GW (G₀W₀@PBE) predicts that MgZnO2 (P-6m2, hexagonal) has a computed direct band gap of 3.752 eV. Measurements on MgZnO2 (alloy, P63mc) find a band gap of 4.5 eV (film). GFN1-xTB (tight binding) predicts that Si6GeSn5 (P3m1, trigonal) has a bulk modulus of 62 GPa. GFN1-xTB (tight binding) gives 3R-MoSSe (R3m) (remark: doubtful: it relaxed to a cell whose proportions differ from the given one's by over 8%) an effective mass of electrons of 0.88 m₀. DFT (PBE) predicts that CaCoSO (Cmcm, orthorhombic) (remark: doubtful) has a DOS spin polarization near EF of -33.57 %. PBE+D3(BJ) gives Ti2Pt3Se10 (P-3m1, trigonal) an atomic volume of 20.6 Å3/atom. DFT (PBE) predicts that Ca8ZnCuO10 (R-3m, rhombohedral) has a formation energy of -2.51 eV/atom. DFT (PBEsol) gives Ge7C (P3m1) (+4.5% shear strain between [0001] and [1-100]) a strain-induced change in total energy of 5.514 meV atom⁻¹ and a shearing stress (τ) of 1.927 GPa. revTPSS predicts that Mn2STe (R3m, rhombohedral) has a net magnetic moment μ of 2.46 μB/atom.